DFT results

[Stillinger-Weber (force field)] CdZnSe2 (space group P3m1), at 6 GPa: mean atomic volume = 23 Å³/atom
[PBEsol] tetragonal LiFeP (space group P4/nmm, #129), ε_[110] = +3%, uniaxial: a-axis lattice constant = 3.714 Å, mass density = 3.888 g/cm^3, average nearest-neighbor distance = 2.341 Å, shortest Fe–neighbor distance in the first coordination shell = 2.205 Å, longest Fe–X distance (X = first-shell neighbor) = 2.205 Å, average transverse strain = -0.540 %; vs measured: unstrained LiFeP (P4/nmm): a = 3.692, c = 6.031 Å (powder X-ray diffraction)
[PBE0] GeSb2Te4 (space group I-4m2), at 1 GPa: calculated energy gap = 0.0 eV
[PBE] monoclinic LiNbSe3 (space group C2/m, #12): calculated energy gap = 0.0 eV
[PBE] orthorhombic Zr2MoRu3Si3 (space group Amm2, #38) (remark: doubtful: the average over energy may be far from the value at the Fermi level itself, and can even change the other way): electronic DOS in a window of about ±0.2 eV centered on the Fermi energy = 0.585 states/eV per atom
[PBE] rhombohedral FeCoSi4 (space group R-3m, #166), ε_[1-100] = +2.4%, uniaxial: electronic DOS in a window of about ±0.2 eV centered on the Fermi energy = 0.595 states/eV per atom
[PBE] orthorhombic NbMo (space group Cmmm, #65), at 8 GPa: a-axis lattice constant = 3.191 Å, lattice constant b = 4.536 Å, lattice parameter c = 4.481 Å, mass density = 9.671 g/cm^3, average nearest-neighbor distance = 2.751 Å, shortest Nb–neighbor distance in the first coordination shell = 2.751 Å
[r²SCAN] orthorhombic KCoVO4 (space group Pnma, #62): maximum local spin moment = 2.630 Bohr magnetons
[PBEsol] Ba3ZrPb2O9 (space group P4/mmm): mass density = 7.691 g/cm^3, average nearest-neighbor distance = 2.284 Å, a-axis lattice constant = 4.247 Å, lattice parameter c = 12.71 Å, mean Pb-site bond distance (CN = 6) = 2.133 Å
[r²SCAN] orthorhombic In2AlN3 (space group Immm, #71), with the lattice vectors of Sc2AlN3: average nearest-neighbor distance = 2.114 Å, mean In-site bond distance (CN = 6) = 2.233 Å
[PBEsol] cubic Ba2SrSO6 (space group Fm-3m, #225): ε_s = 16
[PET-OMAD-S (machine-learned potential)] CdSb (space group Pbca), -2% biaxial strain in the (010) plane: mean atomic volume = 28 Å³/atom; vs measured: unstrained CdSb (Pbca): volume = 28.46 Å³/atom (diffraction)